Q: What does PET-OMAD-S (machine-learned potential) give for ordered Hf0.5Zr0.5N (P4/mmm)?
A: The volume is 11.6 Å³ per atom.

Task: estimate the MACE-MPA-0 (machine-learned potential) result for Mn3Ag2Cu5 (P4/mmm).
Answer: volume 14.0 Å³ per atom

Task: estimate the DFT (PBE) result for Si2CGe (P3m1).
Answer: volume 15.6 Å³ per atom

Task: estimate the MACE-MPA-0 (machine-learned potential) result for Li2ZrMoO4 (P-6m2) (+1.5% (0001) biaxial strain).
Answer: volume 11.0 Å³ per atom

Q: What does DFT (PBEsol) give for RbAgO (I4/mmm) (-1% biaxial strain in the (100) plane)?
A: The volume is 23.6 Å³ per atom.
As measured, unstrained RbAgO (I4/mmm) has a volume of 23.74 Å³/atom (diffraction).

Q: What does DFT (PBE) give for cubic perovskite magnesium metastannate?
A: The volume is 13.1 Å³ per atom.

Q: What does DFT (PBEsol) give for LiAg7O4 (C2/m) (+3% (100) biaxial strain)?
A: The volume is 16.6 Å³ per atom.

Q: What does r2SCAN meta-GGA give for ordered Sn0.25Ge0.375Si0.375 (Cm) (+0.8% uniaxial strain parallel to [001])?
A: The volume is 24.6 Å³ per atom.

Q: What does DFT-LDA give for WSSe (P-3m1)?
A: The volume is 18.3 Å³ per atom.

Task: estimate the revPBE result for NaCl-type lanthanum arsenide.
Answer: volume 30.3 Å³ per atom
In experiments on LaAs (Fm-3m), the volume is 28.72 Å³/atom (diffraction).

Task: estimate the DFT (PBE) result for ordered InP0.875As0.125 (R3).
Answer: volume 24.4 Å³ per atom

Q: What does DFT (PBE) give for Hg2ZnS2Se (P3m1)?
A: The volume is 25.7 Å³ per atom.

Task: estimate the DFT (PBE) result for ordered Ge0.5Si0.5O2 (F-43m).
Answer: volume 19.1 Å³ per atom

Task: estimate the DFT (PBE) result for Fe6PtNi5 (P4/mmm) (-1.6% uniaxial strain parallel to [110]).
Answer: volume 11.8 Å³ per atom

Q: What does EAM (force field) give for WMo6 (Fmmm)?
A: The volume is 15.7 Å³ per atom.

Q: What does DFT (PBE) give for ordered BaZr0.5Ti0.5O3 (Pmm2)?
A: The volume is 14.3 Å³ per atom.